Computed values

crystal  symmetry  system  functional  remark  cell volume per atom [Å³ per atom]  measured
Ca2O6SnZr  Fm-3m, cubic  -  LDA  -  12.9  -
BCoPd  Fmmm, orthorhombic  -  PBEsol  -  10.1  -
Cu2SSe  P3m1, trigonal  -0.75% (0001) biaxial strain  SevenNet-0 (machine-learned potential)  -  18.3  -
Si  Ia-3, cubic  at p = 4.5 GPa  PBEsol  -  17.3  Si (Ia-3) at ambient pressure: volume 18.26 Å³/atom (diffraction)
Mn2AlB2 MAB phase  Cmmm  -  SevenNet-l3i5 (machine-learned potential)  -  9.1  volume 9.35 Å³/atom (diffraction)
L12 CoNi3  -  -  PBEsol  -  10.4  -
As2Pd2Sr  P4/mmm, tetragonal  -  PBE+U  -  20.7  -
AlAs2Ga2P  Imm2, orthorhombic  -  GFN1-xTB (tight binding)  -  22.7  -
Hf4Ti2C3N3  Pm  -  PBEsol  -  11.2  -
dhcp La  P63/mmc  started as P63/mmc  r2SCAN  -  37.4  volume 37.42 Å³/atom (diffraction)
CuZr  Cm, monoclinic  -  PET-OMAD-S (machine-learned potential)  -  16.9  -
AuPt  P-6m2, hexagonal  -  r2SCAN  -  16.4  -
MoS8W3  Pmm2, orthorhombic  -0.5% (010) biaxial strain  PET-OMat-S+D3(BJ) (machine-learned potential)  -  17.5  -
Pb4SnTe6Zn  P-3m1, trigonal  -  MACE-MPA-0 (machine-learned potential)  -  32.9  -
Cr6AgGe4  R-3m  -  PBE  -  13.8  -
Pb5Si2C3  Cm  -  PBEsol  -  21.3  -
Li3Y  Fm-3m, cubic  -  r2SCAN  -  23.6  -
Pb2Se2SnTe  Immm, orthorhombic  -  PBE  -  31.0  -
L12 Al3Lu  Pm-3m, cubic  +1% (001) biaxial strain  PBE  -  18.7  -
O4SiTi  P-421m, tetragonal  -  MACE-MPA-0 (machine-learned potential)  -  9.2  -
Co6MoNb  P-6m2, hexagonal  -  PBE  -  11.7  -
C2HfSi  P3m1, trigonal  -  PBE  -  13.3  -
Hf5N6Zr  P-6m2, hexagonal  -2.4% (11-20) biaxial strain  MACE-MPA-0 (machine-learned potential)  -  11.4  -
CoNiSi4  C2/m, monoclinic  uniaxial strain ε = +3% along [001]  PET-MAD-S 1.6 (machine-learned potential)  -  12.8  -
GaSc3N4  Pmm2  at 4 GPa  PBE  -  12.8  -
NiPdZr2  P4/mmm, tetragonal  -  EAM (force field)  doubtful: it relaxed to a cell whose proportions differ from the given one's by over 8%  17.8  -
AgCrSnS4  P2/m  -  PET-OMat-S (machine-learned potential)  -  21.3  -
GeSi2O6  C222  -  PBE  -  15.0  -
GeSi3  R3m, rhombohedral  uniaxial strain ε = -2.4% along [0001]  PET-OMat-S (machine-learned potential)  -  20.8  -
InAl2AsSb2  P3m1  -  MS2  -  28.8  -
CdS2Se2Zn3  Cmm2, orthorhombic  +0.8% (100) biaxial strain  Stillinger-Weber (force field)  -  22.8  -
C2CaCdO6  R-3, rhombohedral  -  PBEsol  -  11.8  -